Simulation summary

FeCo2Sn intermetallic in P4/mmm, +0.8% biaxial strain in the (001) plane
functional: LDA
net magnetic moment: 1.3 μB/atom
experiment: FeCo2Sn (Fm-3m): saturation moment per atom = 1.295 μB (film, 5 K, magnetometry)

TiCoPtAl in F-43m
functional: r2SCAN+rVV10
net magnetic moment: 0.5 μB/atom

Hf2FeCoNi2GaAl in Pmm2, on the lattice of Ti2FeCoNi2GaAl
functional: r²SCAN
net magnetic moment: 0.4 μB/atom

VCo2Ga in P4/mmm, P4/mmm order with 67% unlike pairs
functional: GGA-PBEsol
net magnetic moment: 0.5 μB/atom
experiment: VCo2Ga (Fm-3m): saturation moment per atom = 0.5 μB (2 K, vibrating sample magnetometry)

manganese aluminum boride MAB phase, +2.4% biaxial strain in the (100) plane, other dimensions held
functional: HISS
remark: doubtful: the cells may be in different spin or electronic states, so their differences needn't come from the stated change
net magnetic moment: 1.2 μB/atom

Fe3PtNi4 intermetallic in Pmmm, -0.5% uniaxial strain along [100]
functional: GGA-PBEsol
net magnetic moment: 1.4 μB/atom

SrCuMnGe2 in C2
functional: vdW-DF2
remark: not the ground state
net magnetic moment: 0.4 μB/atom

iron gallium germanide (Fe6GaGe) in P4/mmm
functional: GAM
net magnetic moment: 1.9 μB/atom